Simulation summary

| formula | space group | case | method | remark | result | experiment |
|---|---|---|---|---|---|---|
| beta-NaFeO2-type MgSiN$_2$ | - | substitutional Ir on the Si site, substituted fraction x = 1/8 | HSE06 | - | calculated largest spacing between adjacent energy levels near the Fermi level 1.586 eV; calculated E$_{LUMO}$ − E$_{HOMO}$ 1.586 eV; total magnetic moment per cell 1 Bohr magnetons; max. atomic spin moment m$_s$ 0.407 Bohr magnetons | undoped MgSiN2 (wurtzite-type superstructure, orthorhombic, Pna21): band gap = 5.6 eV (powder, X-ray absorption and emission spectroscopy) |
| perovskite KVF$_3$ | - | substitutional Ba on the K site, substituted fraction x = 1/8 | r²SCAN+D3(BJ)-ATM | not the ground state | total magnetic moment per cell 24.93 Bohr magnetons; max. atomic spin moment m$_s$ 2.466 Bohr magnetons | - |
| ZnAs2 | I4122 | - | r2SCAN | - | calculated largest spacing between adjacent energy levels near the Fermi level 0.694 eV; calculated E$_{LUMO}$ − E$_{HOMO}$ 0.694 eV | ZnAs2 (monoclinic, P21/c): band gap = 1.05 eV (exciton optical spectroscopy) |
| Sr3Au4Al2 | C2/m | Cu substituting for Au (3-fold site), 1 in 12 | PBEsol | - | substitutional energy 1.30 eV | - |